First-principles data

Mn2VO4 (Pna21) / r2SCAN+U (remark: the magnetic order is undecided) / net magnetic moment μ: 0.00 μ_B/atom
pyroxene SrMnGe2O6, double counting: following, kelvin: 600 / PBEsol+DMFT at 600 K, paramagnetic / DMFT band gap in the paramagnetic phase: 2.8 eV / maximum single-axis long-lived local moment of the paramagnetic phase from DMFT: 4.8 μ_B / largest equal-time local moment along one axis in DMFT: 4.86 μ_B; vs experimental value: SrMnGe2O6 (C2/c): band gap 3.39 eV (powder, diffuse reflectance)
RbInTe2 (I4/mcm) / HSEsol / formation energy per atom: -0.83 eV atom⁻¹
ZrMnP (Pnma) / PBE / maximum local magnetic moment: 1.95 μ_B / magnetic polarization J: 0.52 T / magnitude of the spin polarization at the Fermi level: 23 % / lowest energy among non-FM spin configurations, referenced to FM: 34 meV per magnetic atom; vs experimental value: saturation moment per atom 0.6 μB (orthorhombic TiNiSi-type, 2 K, magnetometry)
ε-TaN (P-62m) / r2SCAN / net magnetic moment μ: 0.00 μ_B/atom
LaGa4 (I4/mmm) / r2SCAN / V/N: 20.4 Å^3/atom
FeRh8 (P-3m1) / r2SCAN / V/N: 13.6 Å^3/atom
OsSn4As4 (P1) / r2SCAN / formation energy per atom: -0.08 eV atom⁻¹
CdAlBTe4 (I-4) / HSEsol / formation energy per atom: -0.26 eV atom⁻¹
Mg7Sn2S11 (Immm) / r2SCAN / density: 3.06 g/cm3 / energy relative to the most stable decomposition products: 62 meV atom⁻¹ / cohesive energy per atom: 3.81 eV atom⁻¹
L12 LaTl3 (Pm-3m) / r2SCAN / formation energy per atom: -0.43 eV atom⁻¹; vs experimental value: formation enthalpy -181 kJ/mol (AuCu3 type, 298 K, calorimetry)
Sb2SiO5 (Cmc21) / HSE06 / computed minimum vertical gap between the valence and conduction bands: 4.38 eV